Calculated properties

[HSE06] MgZn2Se2Te (Cm), (010) surface, 6.2 Å film: calculated VBM–CBM gap = 3.1 eV
[HSEsol] hexagonal Au3Co2Ti3 (P-62m, No. 189), (10-10) surface plane, 17.6 Å thick layer: calculated VBM–CBM gap = 0.0 eV
[HISS] hexagonal GaLa6Sb2 (P-62m, No. 189), (10-10) surface plane, 7.4 Å thick layer: calculated VBM–CBM gap = 0.0 eV
[HSE06] Al3CuNi2Y3, film with its surfaces parallel to the (10-10) planes, approximately 12 Å thick, indexed in the ordered unit cell, with La on the outermost Y sites: calculated VBM–CBM gap = 0.0 eV
[HISS] tetragonal Ru5TiSi4 (P4/mmm, No. 123): calculated VBM–CBM gap = 0.0 eV
[r²SCAN+SOC] Nb3Pd (Cmmm), (010) surface, 4.4 Å film: calculated VBM–CBM gap = 0.0 eV
[r2SCAN] monoclinic Pb11SnAu2Ni6 (Pm, No. 6): calculated VBM–CBM gap = 0.0 eV
[PBEsol+D3] wurtzite mercury telluride: calculated VBM–CBM gap = 0.0 eV [measured: HgTe (F-43m): band gap = 0 eV (a semimetal, at an unstated temperature)]
[PBEsol] ZrTi2Ru3 (P4/mmm), (110) surface, 6.6 Å film: calculated VBM–CBM gap = 0.0 eV
[HSE06] cubic AlCu2Pt (F-43m, No. 216), (110) surface plane, 8.4 Å thick layer: calculated VBM–CBM gap = 0.0 eV
[HISS] monoclinic Sn4Zn2Sr3 (C2/m, No. 12): calculated VBM–CBM gap = 0.0 eV
[HSE06] Cs2PbSn2Te4 (C2/m), (010) surface, 4.4 Å film: calculated VBM–CBM gap = 1.4 eV